Task: estimate the GGA-PBEsol result for Ca1 Cu2 Si1 Te4 (space group I-42m).
Answer: hole mass (harmonic mean over directions) 0.475 m_e

Task: estimate the GGA-PBEsol result for MgZnAl (space group I4mm).
Answer: lowest optical phonon at the zone centre (negative if imaginary) 137.4 cm⁻¹, resistivity from phonons at 300 K (in the basal plane) 5.169 μΩ cm, resistivity from phonons at 300 K (along c) 5.626 μΩ cm, electron-phonon coupling constant λ 0.412 and electrons' mean free path at 300 K 15.49 nm

Task: estimate the GGA-PBEsol result for As1 K1 Li2 (space group R3m) (constrained to the KLi2P lattice).
Answer: mean distance to the nearest neighbour 2.634 Å and mean distance from the As site to its 6 nearest neighbours 2.524 Å

Q: What does GGA-PBEsol give for Ga3 In1 P4 (space group P3m1)?
A: The formation energy is -0.3 eV per atom.

Task: estimate the HSE06+D3 result for B1 Li1 O2 (space group C2/c).
Answer: volume 10 Å³ per atom
In the lab, B1 Li1 O2 (P21/c) shows a volume of 9.26 Å³/atom (diffraction).

Q: What does GGA-PBEsol give for C1 N3 Nb1 W3 (space group Pmm2)?
A: The bulk modulus is 391 GPa.

Q: What does r²SCAN give for NbZn2Ga (space group P4/mmm) (-1.5% uniaxial strain along [100])?
A: The lattice constant c is 3.998 Å, the density is 8.192 g/cm³, the mean distance to the nearest neighbour is 2.728 Å, the shortest distance from Ga to its first shell of neighbours is 2.728 Å, the longest distance from Ga to its first shell of neighbours is 2.791 Å and the mean transverse strain is 0.410 %.

Task: estimate the r²SCAN result for Mo1 Pt1 (space group Amm2).
Answer: calculated band gap 0.0 eV

Task: estimate the SevenNet-0 (machine-learned potential) result for As1 Pd5 Pt1 (space group P4/mmm).
Answer: volume 16 Å³ per atom

Task: estimate the r2SCAN+D3(BJ) result for Nb2 Re1 S8 Zr1 (space group P3m1).
Answer: formation energy -1.1 eV per atom

Task: estimate the r²SCAN result for Y2LuGaO (space group P4/mmm) (at 15 GPa).
Answer: density of states within about 0.2 eV of the Fermi level 0.445 states/eV per atom

Q: What does optB88-vdW give for Ca4 Mg1 Te5 (space group R-3m) (remark: doubtful: it includes the strain energy of another functional's geometry)?
A: The formation energy is -1.6 eV per atom.